First-principles data

Within r2SCAN, Sn3SiO8 (P2/m) (at 5 GPa) is found to have a unit-cell parameter a of 4.559 Å, a cell parameter along the b axis of 3.078 Å, a c lattice constant of 9.223 Å, a ρ of 6.574 g/cm3, an avg. NN distance r_NN of 1.928 Å and a shortest Si–neighbor distance in the first coordination shell of 1.721 Å. In the lab, La2Co2O3Se2 (I4/mmm) shows a = 4.071, c = 18.425 Å (295 K, powder X-ray diffraction). tetragonal La2Co2O3Se2 (I4/mmm, No. 139) (no spin) was studied in PBEsol, where its unit-cell parameter a equals 3.983 Å, its c lattice constant equals 16.92 Å, its ρ equals 7.446 g/cm3 and its avg. NN distance r_NN equals 2.260 Å. Within r2SCAN, In2SeS (Pmn21) (+1.6% biaxial strain in the (001) plane) is found to have a unit-cell parameter a of 4.115 Å, a cell parameter along the b axis of 4.886 Å, a c lattice constant of 10.79 Å, a ρ of 5.214 g/cm3, an avg. NN distance r_NN of 2.567 Å and a shortest Se–neighbor distance in the first coordination shell of 2.640 Å. Experiment gives Pd2Ge (Fe2P type, P-62m) at ambient pressure a density of 10.69 g/cm³ (X-ray density). hexagonal Pd2Ge (palladium germanide) (P63/mmc, No. 194) (at 6 GPa) was studied in PBEsol, where its unit-cell parameter a equals 4.231 Å, its c lattice constant equals 5.483 Å, its ρ equals 11.15 g/cm3, its avg. NN distance r_NN equals 2.542 Å and its average Pd-site bond length (first coordination sphere) equals 2.749 Å. trigonal In4YSc3N8 (indium yttrium scandium nitride) (P3m1, No. 156) (-2% biaxial strain in the (11-20) plane) was studied in r2SCAN, where its unit-cell parameter a equals 3.571 Å, its c lattice constant equals 21.47 Å, its ρ equals 5.453 g/cm3, its avg. NN distance r_NN equals 2.128 Å, its shortest Y–neighbor distance in the first coordination shell equals 2.177 Å and its distance from yttrium to the furthest atom in its first coordination sphere equals 2.319 Å. Hf4ZrN5 (I4/mmm) (-2% biaxial strain in the (001) plane) was studied in r2SCAN, where its unit-cell parameter a equals 3.134 Å, its c lattice constant equals 22.89 Å, its ρ equals 12.93 g/cm3, its avg. NN distance r_NN equals 2.217 Å, its shortest Hf–neighbor distance in the first coordination shell equals 2.217 Å and its distance from hafnium to the furthest atom in its first coordination sphere equals 2.295 Å. Experimentally, SiO2 (C2221) has a = 5.034, b = 8.755, c = 8.212 Å (diffraction, on the paper's own axes) and a density of 2.26 g/cm³ (α-tridymite). orthorhombic tridymite (SiO2) (C2221, No. 20) was studied in PBEsol, where its unit-cell parameter a equals 5.001 Å, its cell parameter along the b axis equals 8.876 Å, its c lattice constant equals 8.317 Å, its ρ equals 2.162 g/cm3, its avg. NN distance r_NN equals 1.615 Å and its shortest O–neighbor distance in the first coordination shell equals 1.610 Å. Zn3S2Se (P3m1) (+2% biaxial strain in the (0001) plane) was studied in PBEsol, where its unit-cell parameter a equals 3.925 Å, its c lattice constant equals 18.67 Å, its ρ equals 4.522 g/cm3, its avg. NN distance r_NN equals 2.354 Å, its shortest S–neighbor distance in the first coordination shell equals 2.319 Å and its distance from sulfur to the furthest atom in its first coordination sphere equals 2.373 Å. When unstrained Sb (A7, alpha-arsenic type, R-3m) is measured, a = 4.3, c = 11.252 Å. When unstrained Sb (grey, R-3m) is measured, the density is 6.68 g/cm³ (293 K). rhombohedral Sb (R-3m, No. 166) (-1% biaxial strain in the (0001) plane) was studied in PBEsol, where its unit-cell parameter a equals 4.281 Å, its c lattice constant equals 11.17 Å, its ρ equals 6.845 g/cm3, its avg. NN distance r_NN equals 2.924 Å, its shortest Sb–neighbor distance in the first coordination shell equals 2.924 Å and its distance from antimony to the furthest atom in its first coordination sphere equals 3.283 Å. tetragonal RuFeAl2 intermetallic (P4/mmm, No. 123) was studied in PBE, where its unit-cell parameter a equals 2.957 Å, its c lattice constant equals 5.883 Å, its ρ equals 6.810 g/cm3, its avg. NN distance r_NN equals 2.545 Å, its shortest Fe–neighbor distance in the first coordination shell equals 2.533 Å and its distance from iron to the furthest atom in its first coordination sphere equals 2.533 Å. Experiment gives NiSi (Pmmn) a = 3.021 Å (synchrotron powder XRD, on the paper's own axes). Experiment gives unstrained NiSi (Pnma) a density of 5.93 g/cm³. NiSi (Pmmn) (+1.2% biaxial strain in the (010) plane) was studied in PBEsol, where its unit-cell parameter a equals 2.980 Å, its cell parameter along the b axis equals 3.229 Å, its c lattice constant equals 4.734 Å, its ρ equals 6.325 g/cm3, its avg. NN distance r_NN equals 2.365 Å and its shortest Ni–neighbor distance in the first coordination shell equals 2.365 Å. Within PBEsol, MnNiP (P-62m) is found to have a unit-cell parameter a of 5.783 Å, a c lattice constant of 3.401 Å, a ρ of 7.313 g/cm3, an avg. NN distance r_NN of 2.234 Å, a shortest Ni–neighbor distance in the first coordination shell of 2.181 Å and a distance from nickel to the furthest atom in its first coordination sphere of 2.259 Å. Within PBEsol, K2TeCl3Br3 (R3m) is found to have a unit-cell parameter a of 7.347 Å, a c lattice constant of 17.81 Å, a ρ of 3.302 g/cm3 and an avg. NN distance r_NN of 2.825 Å. Within r2SCAN, monoclinic CaBAs (C2/m, No. 12) is found to have a unit-cell parameter a of 8.369 Å, a cell parameter along the b axis of 3.609 Å, a c lattice constant of 9.052 Å, a ρ of 3.237 g/cm3, an avg. NN distance r_NN of 2.255 Å and a β angle of the conventional unit cell of 109.2 deg. Within PBEsol, rhombohedral TlInNP (R3m, No. 160) (at 3 GPa) is found to have a unit-cell parameter a of 3.793 Å, a c lattice constant of 19.41 Å, a ρ of 7.501 g/cm3, an avg. NN distance r_NN of 2.301 Å, a shortest P–neighbor distance in the first coordination shell of 2.487 Å and a distance from phosphorus to the furthest atom in its first coordination sphere of 2.528 Å. Experimentally, ZnIn2Se4 (I-4) has a = 5.69, c = 11.4 Å (defect chalcopyrite, 298 K) and a density of 5.44 g/cm³ (defect chalcopyrite). Within r2SCAN, tetragonal ZnIn2Se4 (zinc indium selenide) (I-4, No. 82) is found to have a unit-cell parameter a of 5.748 Å, a c lattice constant of 11.64 Å, a ρ of 5.277 g/cm3, an avg. NN distance r_NN of 2.511 Å, a shortest Zn–neighbor distance in the first coordination shell of 2.473 Å and a distance from zinc to the furthest atom in its first coordination sphere of 2.473 Å. Within PBE, trigonal Ti2NbN3 (titanium niobium nitride) (P-3m1, No. 164) (+2.4% biaxial strain in the (0001) plane) is found to have a unit-cell parameter a of 3.108 Å, a c lattice constant of 7.362 Å, a ρ of 6.220 g/cm3, an avg. NN distance r_NN of 2.158 Å, a shortest N–neighbor distance in the first coordination shell of 2.142 Å and a distance from nitrogen to the furthest atom in its first coordination sphere of 2.215 Å. Within r2SCAN, monoclinic TaNbC2 (tantalum niobium carbide) (C2/m, No. 12) is found to have a unit-cell parameter a of 10.49 Å, a cell parameter along the b axis of 3.163 Å, a c lattice constant of 5.485 Å, a ρ of 11.04 g/cm3, an avg. NN distance r_NN of 2.229 Å and a β angle of the conventional unit cell of 100.0 deg. Within PBE, a sheet of TaMoS4 is found to have a unit-cell parameter a of 3.276 Å, a cell parameter along the b axis of 5.685 Å, an avg. NN distance r_NN of 2.437 Å, a thickness d from the bottommost to the topmost atom of 3.122 Å, a shortest Mo–neighbor distance in the first coordination shell of 2.433 Å and a distance from molybdenum to the furthest atom in its first coordination sphere of 2.434 Å. rhombohedral MgFeO3 (magnesium iron oxide) (R-3, No. 148) (+1% uniaxial strain along [0001]) was studied in PBEsol, where its unit-cell parameter a equals 4.888 Å, its c lattice constant equals 13.71 Å, its ρ equals 4.501 g/cm3, its avg. NN distance r_NN equals 1.898 Å, its shortest Fe–neighbor distance in the first coordination shell equals 1.870 Å and its distance from iron to the furthest atom in its first coordination sphere equals 1.878 Å. Within PBE+U, rhombohedral KFeAs3O9 (R3, No. 146) is found to have a unit-cell parameter a of 10.85 Å and a c lattice constant of 7.471 Å. triclinic Hf3ZrO8 (hafnium zirconium oxide) (P1, No. 1) (P1 order with 50% unlike pairs) was studied in PBEsol, where its unit-cell parameter a equals 5.090 Å, its cell parameter along the b axis equals 5.172 Å, its c lattice constant equals 5.257 Å, its ρ equals 9.183 g/cm3 and its avg. NN distance r_NN equals 2.070 Å. rhombohedral Ga3AlAs2Sb2 (R3m, No. 160) (+1.5% biaxial strain in the (0001) plane) was studied in PBE, where its unit-cell parameter a equals 4.308 Å, its c lattice constant equals 41.16 Å, its ρ equals 4.739 g/cm3, its avg. NN distance r_NN equals 2.567 Å, its shortest Sb–neighbor distance in the first coordination shell equals 2.659 Å and its distance from antimony to the furthest atom in its first coordination sphere equals 2.698 Å. Within r2SCAN, monoclinic Ga2Al2SnO8 (gallium aluminum tin oxide) (C2/m, No. 12) (+1% biaxial strain in the (100) plane) is found to have a unit-cell parameter a of 11.88 Å, a cell parameter along the b axis of 3.085 Å, a c lattice constant of 9.561 Å, a ρ of 5.005 g/cm3, an avg. NN distance r_NN of 1.847 Å and a shortest Ga–neighbor distance in the first coordination shell of 1.935 Å. orthorhombic Er2V2Cr2Ga5 intermetallic (Ibam, No. 72) was studied in PBE, where its unit-cell parameter a equals 8.167 Å, its cell parameter along the b axis equals 17.28 Å and its c lattice constant equals 5.147 Å. hexagonal HfMoN2 (hafnium molybdenum nitride) (P-6m2, No. 187) (at 5 GPa) was studied in r2SCAN, where its unit-cell parameter a equals 2.930 Å, its c lattice constant equals 5.773 Å, its ρ equals 11.70 g/cm3, its avg. NN distance r_NN equals 2.191 Å, its shortest Hf–neighbor distance in the first coordination shell equals 2.293 Å and its distance from hafnium to the furthest atom in its first coordination sphere equals 2.293 Å. Within PBEsol, tetragonal LaYGa2O6 (lanthanum yttrium gallium oxide) (P4/mmm, No. 123) is found to have a unit-cell parameter a of 3.829 Å, a c lattice constant of 7.653 Å, a ρ of 6.855 g/cm3, an avg. NN distance r_NN of 2.064 Å, a shortest O–neighbor distance in the first coordination shell of 1.888 Å and a distance from oxygen to the furthest atom in its first coordination sphere of 1.938 Å. Within PBEsol, rhombohedral ScBi2FeO6 (scandium bismuth iron oxide) (R3, No. 146) (+1.2% biaxial strain in the (0001) plane) is found to have a unit-cell parameter a of 5.712 Å, a c lattice constant of 13.93 Å, a ρ of 7.783 g/cm3, an avg. NN distance r_NN of 2.066 Å, a shortest Sc–neighbor distance in the first coordination shell of 2.051 Å and a distance from scandium to the furthest atom in its first coordination sphere of 2.191 Å. rhombohedral Sn3PtS7Se (R3m, No. 160) (+1% uniaxial strain along [0001]) was studied in PBEsol, where its unit-cell parameter a equals 7.371 Å, its c lattice constant equals 17.71 Å, its ρ equals 5.110 g/cm3, its avg. NN distance r_NN equals 2.476 Å, its shortest Pt–neighbor distance in the first coordination shell equals 2.387 Å and its distance from platinum to the furthest atom in its first coordination sphere equals 2.391 Å. IrIn2 (Fddd) (-0.8% biaxial strain in the (010) plane) was studied in PBE, where its unit-cell parameter a equals 5.365 Å, its cell parameter along the b axis equals 10.04 Å, its c lattice constant equals 18.14 Å, its ρ equals 11.47 g/cm3, its avg. NN distance r_NN equals 2.750 Å and its shortest Ir–neighbor distance in the first coordination shell equals 2.723 Å. La3TiAl2O9 (Cmmm) (+1.6% biaxial strain in the (001) plane) was studied in r2SCAN, where its unit-cell parameter a equals 5.495 Å, its cell parameter along the b axis equals 16.53 Å, its c lattice constant equals 3.813 Å, its ρ equals 6.353 g/cm3, its avg. NN distance r_NN equals 2.054 Å and its shortest Ti–neighbor distance in the first coordination shell equals 1.906 Å. Within PBEsol, orthorhombic Pb2ZrTiO6 (lead zirconium titanium oxide) (Pmm2, No. 25) (remark: doubtful: the cell's symmetry or starting geometry may have kept it from a lower structure) is found to have a unit-cell parameter a of 4.012 Å, a cell parameter along the b axis of 7.941 Å, a c lattice constant of 4.264 Å, a shortest Ti–neighbor distance in the first coordination shell of 1.764 Å and a distance from titanium to the furthest atom in its first coordination sphere of 2.038 Å.